First-principles data

With SCAN+rVV10, we obtain for LaAuAl5 (space group P4/mmm) an E_f of -0.44 eV atom⁻¹.
With r²SCAN, we obtain for Sr2Zn3Ge (space group R-3m, rhombohedral) an average volume per atom of 22.0 Å3/atom.
With PET-OMAD-S+D3(BJ) (machine-learned potential), we obtain for GaAl2Te3 (space group C2/m, monoclinic) an average volume per atom of 28.0 Å3/atom.
With GGA-PBEsol, we obtain for Mo2IrRh (space group P4/mmm, tetragonal) an E_f of -0.26 eV atom⁻¹.
With r²SCAN, we obtain for Mn3Ga (space group Fm-3m) a lowest optical phonon frequency at Γ (imaginary shown as negative) of 147.3 cm-1.
With r²SCAN+D4, we obtain for Zn2GaPN4 (space group I-4) (+2% biaxial strain in the (001) plane) a strain energy Es of 6.495 meV atom⁻¹ and a mean in-plane stress (negative in compression) of 4.846 GPa.
As measured, HfS3 (monoclinic ZrSe3-type, P21/m) has a smallest direct gap of 2.3 eV (nanostructure, UV-vis-NIR absorption). Calculations on HfS3 (space group P2_1/m, monoclinic) (+1% uniaxial strain along [100]) with HSE06+D3 yield a theoretical min. direct gap of 1.969 eV, a strain energy Es of 0.582 meV atom⁻¹ and a uniaxial stress (tension positive) of 1.059 GPa.
With GGA-PBEsol, we obtain for AlCdInO4 (space group R3m, rhombohedral) a stiffness matrix element C13 of 127.4 GPa, a stiffness matrix element C33 of 292.3 GPa, a stiffness matrix element C44 of 22.07 GPa, an isotropic Poisson ratio (VRH) of 0.392, a polycrystalline longitudinal sound velocity of 5.868 km/s and a polycrystalline transverse sound velocity of 2.469 km/s.
Calculations on Ag2InGaSe4 (space group I-4, tetragonal) with HSE06 yield a lowest optical phonon frequency at Γ (imaginary shown as negative) of 30.89 cm-1.
Calculations on RbAuSe2 (space group P4/mbm, tetragonal) with r²SCAN yield an average volume per atom of 30.0 Å3/atom.
Calculations on K3RbCl4F4 (space group Amm2, orthorhombic) with WC (remark: doubtful: it includes the strain energy of another functional's geometry) yield an E_f of -1.98 eV atom⁻¹.
With PET-OMat-S (machine-learned potential), we obtain for Cd4HgSe5 (space group I-4m2, tetragonal) a lowest optical phonon frequency at Γ (imaginary shown as negative) of 23.83 cm-1, an isotropic average of the lattice thermal conductivity tensor at 300 K of 2.217 W/m·K, a 300 K lattice thermal conductivity (LTC) transverse to the c axis of 2.525 W/m·K and an average lattice thermal conductivity of the isotopically pure crystal at 300 K of 2.236 W/m·K.
With SCAN, we obtain for Ta3AlC2 (space group P6_3/mmc, hexagonal) (at 8 GPa) a theoretical energy band gap of 0.00 eV.
With PET-MAD-S 1.6 (machine-learned potential), we obtain for Cs2KBr3 (space group P-3m1, trigonal) a bulk modulus B of 12 GPa.
Calculations on BaPdO3 (space group Pm-3m, cubic) with r²SCAN yield an average volume per atom of 13.3 Å3/atom.
With rVV10, we obtain for HfZr3Se6Te2 (space group P3m1) (remark: without LO-TO splitting) a highest phonon wavenumber at q = 0 (without LO–TO splitting) of 241 cm-1.